According to MGGAC, InGa4AlP6 [Pmm2] (+1% uniaxial strain along [001]) has a calculated E_g of 2.1 eV. According to HSE06, Ni₂AgCu₅ [C2/m, #12] has a magnetization M of 0.2 μB per atom. At the r²SCAN level, InZnVF6 [P312] (no spin) shows a ΔE with respect to the FM-initialized state of 1549 meV per V atom. According to r²SCAN, SrAuIn₃ [I4mm, #107] has an E_form of -0.6 eV atom⁻¹. At the LAK level, Pb₃Sn₃Se₄Te₂ [C2/m, #12] shows a calculated E_g of 0.0 eV. At the r²SCAN level, IrCu₃ [C2/m, #12] ((001) biaxial strain, ε = -1%) shows an a of 8.569 angstrom, a b lattice parameter of 2.592 angstrom, a unit-cell edge length c of 4.507 angstrom, a calculated density of 12.92 g/cm3, a mean distance to the closest neighbouring atom of 2.573 angstrom and a minimum first-shell coordination distance d_min of Cu of 2.566 angstrom. At the HSE06 level, LiZrPd2 [P63/mmc] shows a compression modulus of 119 GPa. According to r²SCAN, Sr₂HfTiO₆ [P4/mmm, #123] (at a pressure of 10 GPa) has a photon energy at which the absorption coefficient reaches 10 μm⁻¹ of 3.760 eV, a 589 nm reflectivity of 14.96 %, a n at 589 nm of 2.261, an absorption index k at 589 nm of 0.000, a n at 193 nm of 2.262 and an absorption index k at 193 nm of 0.544. According to r²SCAN, ZrVN2 [P3m1] (+2% biaxial strain in the (0001) plane, other dimensions held) has a density of electronic states g(E) within roughly 0.4 eV on either side of the Fermi level of 0.594 states/eV per atom, a strain energy of 14.65 meV atom⁻¹ and a mean in-plane normal stress in the tension-positive convention of 10.97 GPa. At the PBEsol level, La₄Sc₂O [I4/mmm, #139] shows a lowest optical-branch frequency at the BZ center (negative for an imaginary mode) of 56.09 1/cm. At the r²SCAN+rVV10 level, U₃Si [I4/mcm, #140] shows a density of electronic states g(E) within roughly 0.2 eV on either side of the Fermi level of 1.813 states/eV per atom. According to LDA, In₄SbSe₃ [I4/mmm, #139] (remark: doubtful: it includes the strain energy of another functional's geometry) has an E_form of -0.4 eV atom⁻¹. At the PET-OMat-S (machine-learned potential) level, CoIn₄ [Im3̄m, #229] shows an E_form of 0.0 eV atom⁻¹. Measurements on In0.5Ga0.5N (alloy, wurtzite, P63mc) find a band gap of 1.75 eV (film, 295 K, optical absorption). According to PBE0, InGaN2 [Pmc21] has a calculated E_g of 2.1 eV. According to r²SCAN, Ag₂CuPO₄ [P1, #1] (uniaxial [001] strain of +0.8%) has an effective mass of electrons of 0.93 m_0. According to r²SCAN+D3(BJ), TiSnSSe₃ [Cm, #8] (+2% equibiaxial strain in (100), other strain components zero) has a density of electronic states g(E) within roughly 0.2 eV on either side of the Fermi level of 0.234 states/eV per atom, a strain energy of 6.529 meV atom⁻¹ and a mean in-plane normal stress in the tension-positive convention of 2.248 GPa.